DFT results

Compound & Space group & Case & Method & Volume per atom [Å³/atom] & lab value \\
\hline
B2 CsCl & - & - & r²SCAN & 35.4 & volume = 34.84 Å³/atom (diffraction) \\
Mg3Zn5O8 & Pm, No. 6 & - & vdW-DF2 & 13.5 & - \\
NaAg3I4 & P-43m, No. 215 & +0.75% (001) biaxial strain & PBEsol & 36.0 & - \\
cristobalite-type BAsO4 & I-4 & +3% uniaxial strain along [110] & PBE & 12.3 & unstrained BAsO4 (I-4): volume = 11.26 Å³/atom (diffraction) \\
TiNbN2 & Pmm2, No. 25 & - & rSCAN & 10.3 & - \\
IrMn & P4/mmm, No. 123 & -2.4% (001) biaxial strain & SevenNet-l3i5 (machine-learned potential) & 12.7 & unstrained IrMn (P4/mmm): volume = 13.53 Å³/atom (diffraction) \\
GeSi3O8 & C2/m, No. 12 & - & PBEsol & 8.2 & - \\
FePtNi2 & Pmmm & +2.4% biaxial strain in the (001) plane & PET-OMat-S (machine-learned potential) & 12.8 & - \\
CaNi2As2 & I4/mmm & - & SevenNet-0 (machine-learned potential) & 16.7 & - \\
Nb2ZrO6 & Immm, No. 71 & -1.5% (001) biaxial strain & PBE & 10.4 & - \\
Hf2ZrCN2 & C2, No. 5 & ordered C2 structure & PBEsol & 11.8 & - \\
B6N5P & P-6m2, No. 187 & pressure: 2 GPa & rev-vdW-DF2 & 9.7 & - \\
3R-MoSSe & R3m, No. 160 & -1% (0001) biaxial strain & MACE-MPA-0+D3(BJ) (machine-learned potential) & 18.4 & - \\
CaSrZr2O6 & P4/mmm, No. 123 & - & PBEsol & 14.0 & - \\
NbMoSi4 & Cmme, No. 67 & - & optB88-vdW & 14.6 & - \\
Al7P4As3 & R3m, No. 160 & - & PET-OMat-S (machine-learned potential) & 22.0 & - \\